SCAN predicts that MoP (P-6m2) has a volume per atom of 14.3 A^3/atom. Experiment gives it a volume of 14.35 Å³/atom (diffraction). GGA-PBE predicts that VWNbO$_{6}$ (Cm) has a density of states within about 0.2 eV of the Fermi energy of 0.487 states/eV per atom, a spin polarisation near the Fermi level of 5.94 % and a highest spin moment of any atom of 1.659 μ_B. r²SCAN predicts that LuScSi$_{2}$O$_{7}$ (C2) has an E$_{f}$ of -3.47 eV/atom. vdW-DF2 predicts that TiNiCu (I4mm) (-1% uniaxial strain along [110]) has a density of states within about 0.2 eV of the Fermi energy of 0.535 states/eV per atom, a ⟨v$_{F}$⟩ of 3.321 10⁵ m/s, an E(ε) − E(0) of 0.854 meV atom⁻¹ and a longitudinal stress in uniaxial tension (+) or compression (−) of -1.955 GPa.